First-principles data

[DFT (r2SCAN)] ordered Li9Si3.5Ge0.5 (P3m1) (remark: doubtful: it includes the strain energy of another functional's geometry): energy of mixing ΔE_mix (reference states: Li9Ge4 and Li9Si4, both in space group P63/mmc) = 1.220 meV atom⁻¹
[rVV10] ordered WSe1.5Te0.5 (Cm): calculated largest Eg near the Fermi energy = 0.904 eV, calculated ε(lowest unoccupied) − ε(highest occupied) = 0.904 eV
[DFT (r2SCAN)] ordered W0.5Mo0.5Si2, (100) thin film, ~8 Å thick ({001} of the parent tetragonal lattice), outermost Si replaced by As: density of states within about 0.2 eV of the Fermi energy = 0.707 states/eV per atom
[PBE+D3(BJ)] Hf3S4Se2 (C2/m), free-standing 2D crystal, layer number N = 1: ionization potential (IP) = 5.83 eV
[r2SCAN+D3(BJ)] WMoS2Se2 (Cm) (remark: doubtful): electron effective mass = 0.55 m_0
[GW (G0W0@PBE)] w-boron arsenide: calculated electronic band gap = 1.69 eV; vs measured: BAs (cubic (zinc blende), F-43m): band gap = 1.82 eV (single crystal, 300 K, UV-visible absorption)
[DFT-PBEsol] Co2Pd (P-3m1), (11-20) surface, 5.1 Å film: vacuum work function = 4.59 eV
[r2SCAN+D3(BJ)] ordered WS1.5Se0.5 (Pmm2), Re-on-W substitution (Re_W) (site 3 of 4), on 1 of 8 sublattice sites: a-axis length = 3.208 Å, unit-cell parameter b = 12.55 Å, unit-cell parameter c = 5.552 Å, mean distance between the dopant and its 6 nearest neighbours = 2.397 Å, change in average atomic volume = -0.004 %